* IrCo₃Ag (space group R3m): r2SCAN meta-GGA lattice constant a 2.656 Å, lattice constant c 32.17 Å, density 12.08 g/cm³, mean distance to the nearest neighbour 2.530 Å
* Sn₂Pb₃Si₃ (space group Amm2), -0.75% biaxial strain in the (001) plane: r2SCAN meta-GGA lattice constant a 4.345 Å, lattice constant b 8.885 Å, lattice constant c 12.85 Å, density 6.314 g/cm³, mean distance to the nearest neighbour 2.675 Å, shortest distance from Pb to its first shell of neighbours 2.648 Å
* PbBi₂Te₂Se₂ (space group P2/m), -3% uniaxial strain along [100]: r²SCAN+rVV10 lattice constant a 7.223 Å, lattice constant b 4.364 Å, lattice constant c 14.45 Å, density 7.751 g/cm³, mean distance to the nearest neighbour 2.987 Å, shortest distance from Se to its first shell of neighbours 2.814 Å
* In4Te3 (space group Pnnm), -3% biaxial strain in the (100) plane: r2SCAN meta-GGA lattice constant a 13.21 Å, lattice constant b 15.52 Å, lattice constant c 4.337 Å, density 6.291 g/cm³, mean distance to the nearest neighbour 2.879 Å, shortest distance from In to its first shell of neighbours 2.779 Å; vs experiment: In4Te3 (Pnnm): a = 12.749 Å (single crystal, single-crystal X-ray diffraction, on the paper's own axes)
* MoCo₂Pt (space group I4/mmm), at 7.5 GPa: DFT (PBEsol) lattice constant a 4.199 Å, lattice constant c 5.562 Å, density 13.84 g/cm³, mean distance to the nearest neighbour 2.518 Å, shortest distance from Mo to its first shell of neighbours 2.518 Å, longest distance from Mo to its first shell of neighbours 2.969 Å
* Ga₂F₃ (space group C2/m), at 8 GPa: HSE06 hybrid DFT lattice constant a 13.56 Å, lattice constant b 3.920 Å, lattice constant c 5.064 Å, density 5.033 g/cm³, mean distance to the nearest neighbour 2.010 Å, shortest distance from F to its first shell of neighbours 1.920 Å
* Cd₄SnSe₅ (space group I4/mmm), +0.75% uniaxial strain along [110]: r2SCAN meta-GGA lattice constant a 4.085 Å, lattice constant c 28.63 Å, density 6.695 g/cm³, mean distance to the nearest neighbour 2.827 Å, shortest distance from Cd to its first shell of neighbours 2.809 Å, longest distance from Cd to its first shell of neighbours 2.935 Å
* Mg2ZnBN3 (space group P63/mmc), -2.25% biaxial strain in the (0001) plane: HSE06 hybrid DFT lattice constant a 3.376 Å, lattice constant c 16.62 Å, density 3.378 g/cm³, mean distance to the nearest neighbour 1.721 Å, shortest distance from Mg to its first shell of neighbours 2.076 Å, longest distance from Mg to its first shell of neighbours 2.109 Å